SnSi<sub>3</sub>O<sub>8</sub> (Cmmm, orthorhombic) | DFT (PBE) | density: 5.032 g/cm³ | mean distance to the nearest neighbour: 1.820 Å
InGa<sub>4</sub>AlSb<sub>6</sub> (P3m1, trigonal) | DFT (PBE) | density: 5.113 g/cm³ | mean distance to the nearest neighbour: 2.713 Å | lattice constant a: 4.436 Å | lattice constant c: 21.94 Å | mean distance from the Sb site to its 4 nearest neighbours: 2.726 Å
Cs<sub>2</sub>WI<sub>6</sub> (Fm-3m, cubic) | DFT (PBEsol) | density: 5.668 g/cm³ | mean distance to the nearest neighbour: 3.005 Å | lattice constant a: 11.24 Å | mean distance from the W site to its 6 nearest neighbours: 2.728 Å [expt.: a = 11.424 Å (single crystal, 296 K, single-crystal X-ray diffraction)]
BiAlSe<sub>3</sub> (R3c, rhombohedral) | DFT (PBEsol) | density: 6.400 g/cm³ | mean distance to the nearest neighbour: 2.601 Å | lattice constant a: 6.957 Å | lattice constant c: 17.56 Å | mean distance from the Se site to its 2 nearest neighbours: 2.583 Å
Ga<sub>2</sub>Al<sub>5</sub>BN<sub>8</sub> (P3m1, trigonal) | DFT (PBE) | density: 3.977 g/cm³ | mean distance to the nearest neighbour: 1.847 Å | lattice constant a: 3.095 Å | lattice constant c: 19.99 Å | mean distance from the Ga site to its 4 nearest neighbours: 1.938 Å
WVO4 (Cmmm) | DFT (PBE) | density: 7.614 g/cm³ | mean distance to the nearest neighbour: 1.967 Å | lattice constant a: 6.644 Å | lattice constant b: 6.853 Å | lattice constant c: 2.862 Å | mean distance from the W site to its 6 nearest neighbours: 1.997 Å
InAlAsSb (R3m, rhombohedral) | DFT (PBE) | density: 4.709 g/cm³ | mean distance to the nearest neighbour: 2.585 Å | lattice constant a: 4.395 Å | lattice constant c: 21.41 Å | mean distance from the As site to its first shell of neighbours: 2.479 Å
CuSe (F-43m) | DFT (PBEsol) | density: 5.989 g/cm³ | mean distance to the nearest neighbour: 2.341 Å | lattice constant a: 5.407 Å | mean distance from the Cu site to its 4 nearest neighbours: 2.341 Å [expt.: CuSe (klockmannite, P63/mmc): density = 6.122 g/cm³ (298 K, X-ray density)]
GaScBN3 (P3m1) | DFT (r2SCAN) | density: 4.393 g/cm³ | mean distance to the nearest neighbour: 1.783 Å | lattice constant a: 3.082 Å | lattice constant c: 7.695 Å | mean distance from the Sc site to its 4 nearest neighbours: 2.021 Å
CdZn<sub>3</sub>Se<sub>4</sub> (P3m1, trigonal) | DFT (PBEsol) | density: 5.438 g/cm³ | mean distance to the nearest neighbour: 2.465 Å | lattice constant a: 4.051 Å | lattice constant c: 13.41 Å | mean distance from the Se site to its 4 nearest neighbours: 2.495 Å
Ir<sub>2</sub>Co<sub>3</sub>AgAl<sub>6</sub> (P-3m1, trigonal) | DFT (PBE) | density: 8.733 g/cm³ | mean distance to the nearest neighbour: 2.536 Å | lattice constant a: 4.195 Å | lattice constant c: 10.37 Å | mean distance from the Ir site to its 8 nearest neighbours: 2.559 Å
ZnTiH<sub>6</sub> (Imma, orthorhombic) | DFT (PBE) | density: 2.680 g/cm³ | mean distance to the nearest neighbour: 1.403 Å | lattice constant a: 5.870 Å | lattice constant b: 6.861 Å | lattice constant c: 7.341 Å | mean distance from the Ti site to its 6 nearest neighbours: 1.920 Å
CO<sub>2</sub> (Fddd, orthorhombic) | DFT (PBEsol) | density: 2.995 g/cm³ | mean distance to the nearest neighbour: 1.373 Å | lattice constant a: 3.913 Å | lattice constant b: 8.109 Å | lattice constant c: 12.30 Å | mean distance from the C site to its 4 nearest neighbours: 1.381 Å [expt.: CO2 (dry ice, Pa-3): density = 1560 kg/m³]
Lu<sub>3</sub>InS<sub>4</sub> (Pm-3m, cubic) | DFT (PBE) | density: 7.631 g/cm³ | mean distance to the nearest neighbour: 2.754 Å | lattice constant a: 5.508 Å | mean distance from the In site to its 6 nearest neighbours: 2.754 Å
Mo (Im-3m, cubic) | DFT (PBEsol) | density: 10.38 g/cm³ | mean distance to the nearest neighbour: 2.712 Å | lattice constant a: 3.132 Å | mean distance from the Mo site to its 8 nearest neighbours: 2.712 Å [expt.: density = 10.2 g/cm³ (bc cubic, 293 K), a = 3.15 Å (bcc, 298 K)]
Ge7C3 (Imm2) | DFT (PBEsol) | density: 5.711 g/cm³ | mean distance to the nearest neighbour: 2.006 Å | lattice constant a: 3.515 Å | lattice constant b: 17.87 Å | lattice constant c: 5.041 Å | mean distance from the C site to its 4 nearest neighbours: 2.037 Å
VTa<sub>3</sub>Si<sub>4</sub> (Pmmm, orthorhombic) | DFT (r2SCAN) | density: 9.774 g/cm³ | mean distance to the nearest neighbour: 2.561 Å | lattice constant a: 3.512 Å | lattice constant b: 3.689 Å | lattice constant c: 9.260 Å | mean distance from the V site to its 12 nearest neighbours: 2.713 Å
NbWMoSi<sub>6</sub> (Fmm2, orthorhombic) | DFT (PBEsol) | density: 7.293 g/cm³ | mean distance to the nearest neighbour: 2.615 Å | lattice constant a: 4.552 Å | lattice constant b: 7.931 Å | lattice constant c: 13.65 Å | mean distance from the Nb site to its 10 nearest neighbours: 2.637 Å
SiC (P-6m2, hexagonal) | DFT (r2SCAN) | density: 3.704 g/cm³ | mean distance to the nearest neighbour: 2.083 Å | lattice constant a: 2.855 Å | lattice constant c: 2.547 Å | shortest distance from Si to another atom: 2.083 Å [expt.: SiC (phase not stated): density = 3.22 g/cm³ (298 K)]
InS (P-6m2, hexagonal) | PBE+D3(BJ) | density: 4.658 g/cm³ | mean distance to the nearest neighbour: 2.533 Å | lattice constant a: 3.880 Å | lattice constant c: 16.07 Å | mean distance from the S site to its 3 nearest neighbours: 2.533 Å [expt.: InS (Pnnm): density = 5.18 g/cm³]
CLYC (Cs<sub>2</sub>LiYCl<sub>6</sub>) | DFT (PBEsol) | density: 3.434 g/cm³ | mean distance to the nearest neighbour: 2.792 Å | lattice constant a: 10.36 Å | mean distance from the Li site to its 6 nearest neighbours: 2.569 Å [expt.: density = 3.31 g/cm³, a = 10.486 Å (diffraction)]
CoFe (R-3m, rhombohedral), CuPt-type starting geometry | DFT (PBE) | density: 8.398 g/cm³ | mean distance to the nearest neighbour: 2.512 Å | lattice constant a: 2.532 Å | lattice constant c: 12.26 Å | shortest distance from Co to another atom: 2.512 Å [expt.: CoFe (wairauite, Pm-3m): density = 8.2 g/cm³]
Cd<sub>2</sub>SiO<sub>4</sub> (I4/mmm, tetragonal) | DFT (PBE) | density: 6.921 g/cm³ | mean distance to the nearest neighbour: 1.954 Å | lattice constant a: 3.559 Å | lattice constant c: 12.01 Å | mean distance from the Cd site to its first shell of neighbours: 2.306 Å
Rh2VSn (Fm-3m) | DFT (PBEsol) | density: 10.27 g/cm³ | mean distance to the nearest neighbour: 2.701 Å | lattice constant a: 6.239 Å | mean distance from the V site to its 8 nearest neighbours: 2.701 Å [expt.: a = 6.192 Å (Heusler L2_1, quenched two-phase sample)]